DFT results

crystal & space group & case & functional & average volume per atom [Å3/atom] & measured \\
\hline
Al2GeSiO7 & Cm & - & DFT-PBEsol & 10.6 & - \\
hexagonal Dy$_{3}$NiCrSe$_{7}$ & P6$_{3}$ & - & DFT-PBE & 23.4 & - \\
monoclinic Sr$_{3}$Ni$_{2}$As$_{4}$ & C2/c & - & DFT-PBE & 25.4 & - \\
Sb8Te3Se9 & Pm & -0.5% uniaxial strain along [010] & PBE+D3(BJ) & 27.6 & - \\
monoclinic AuInCl$_{4}$ & C2/m & - & PET-OMat-S+D3(BJ) (machine-learned potential) & 26.3 & - \\
B2 RhAl & Pm-3m & - & DFT-PBEsol & 13.3 & - \\
hexagonal ordered AlSe$_{0.5}$S$_{0.5}$ & P-6m2 & biaxially strained by -0.75% in the (0001) plane & r2SCAN+rVV10 & 23.1 & - \\
AuCrF4 & P21/m & - & PBE+U & 15.8 & - \\
PdPt3O3Te & Pm & - & DFT-PBEsol & 15.5 & - \\
VZn3 & Pm-3m & -3% biaxial strain in the (001) plane & SevenNet-0 (machine-learned potential) & 13.8 & unstrained VZn3 (Pm-3m): volume = 14.24 Å³/atom (diffraction) \\
cubic Mg$_{2}$CeLa & Fm-3m & biaxially strained by +1% in the (001) plane & DFT-PBEsol & 28.7 & - \\
orthorhombic GeSc$_{2}$SeTe$_{3}$ & Imm2 & biaxially strained by -2.4% in the (001) plane & SevenNet-l3i5 (machine-learned potential) & 27.3 & - \\
rhombohedral Ga$_{4}$TeSe$_{2}$S & R3m & - & PBE+D3(BJ) & 24.9 & - \\
rhombohedral lithium bismuthate (LiBiO$_{3}$) & R-3c & - & DFT-PBEsol & 12.0 & - \\
orthorhombic Ni$_{2}$CuIn & Amm2 & - & DFT-PBEsol & 12.8 & - \\
trigonal Sn$_{3}$S$_{2}$Se & P-3m1 & - & DFT-PBEsol & 24.4 & - \\